Computed values

Formula & Symmetry & Case & expt. & Theory & Remark & Result \\
\hline
Ga4Al3P3Sb4 & #160 & +1.6% biaxial strain in the (0001) plane & - & GGA-PBEsol & - & calculated VBM–CBM gap 0.00 eV \\
UAsSe & #139 & - & UAsSe (P4/nmm): volume 22.11 Å³/atom (diffraction) & SevenNet-l3i5 (machine-learned potential) & - & V/N 22.0 Å³/atom \\
Al5As3Se3 & #25 & at 2 GPa & - & HSE06 hybrid DFT & - & calculated minimum direct energy gap 2.015 eV; directionally averaged hole effective mass (harmonic mean) 0.885 m0 \\
Pd4Co5 & I4/mmm & spins ferromagnetic & - & GGA-PBEsol & - & V/N 12.5 Å³/atom \\
C3H20N4Se10 & #42 & - & - & r2SCAN+rVV10 & - & calculated VBM–CBM gap 1.39 eV \\
Co4IrAl5 & #123 & - & - & r2SCAN meta-GGA & doubtful & net magnetic moment μ 0.01 μB per atom \\
CsHP2MoO9 & #14 & - & - & HSE06 hybrid DFT & - & B0 19 GPa \\
CdSr2RhO5 & #71 & -1.5% biaxial strain in the (001) plane & - & PBEsol+DMFT & - & largest long-lived d-shell local moment in the paramagnetic state 0.230 μB; instantaneous d-shell moment (maximum over sites) 1.346 μB; QP mass enhancement 1.258 \\
CoFe7 & #225 & - & - & GGA-PBEsol & doubtful & V/N 10.0 Å³/atom \\
CsK2Au3C6 & C2/m & - & - & HSE06 hybrid DFT & - & calculated minimum direct energy gap 3.184 eV; directionally averaged hole effective mass (harmonic mean) 0.736 m0 \\
Sn2PtS3Se3 & #156 & -0.8% biaxial strain in the (0001) plane & - & HSE06+D3 & - & unit cell dimension a 3.657 Å; lattice constant c 17.90 Å; calculated density 6.131 g cm⁻³; mean NN distance 2.540 Å; smallest first-neighbour distance of selenium 2.475 Å; maximum distance from Se to its first-shell neighbors 2.656 Å \\
Bi3SbS2Te4 & #160 & -2.4% biaxial strain in the (0001) plane & - & HSE06+D3 & - & unit cell dimension a 4.107 Å; lattice constant c 62.05 Å; calculated density 7.273 g cm⁻³; mean NN distance 2.933 Å; smallest first-neighbour distance of tellurium 2.982 Å; maximum distance from Te to its first-shell neighbors 3.223 Å \\
Te2SbAsCl2 & #8 & - & - & r2SCAN+D3(BJ) & - & directionally averaged hole effective mass (harmonic mean) 0.717 m0; Hill-averaged shear modulus GH 14.59 GPa; isotropic Young's modulus in the Voigt–Reuss–Hill (VRH) scheme 36.31 GPa; νH 0.244 \\
Ag2CdBr2I2 & #1 & - & - & DFT-LDA & - & V/N 31.0 Å³/atom \\
YUO4 & P4/mmm & +2.4% biaxial strain in the (001) plane & - & MGGAC & - & maximum atom-resolved spin moment 1.163 μB \\
Ba2SrAlO & #123 & - & - & LAK & - & V/N 32.0 Å³/atom \\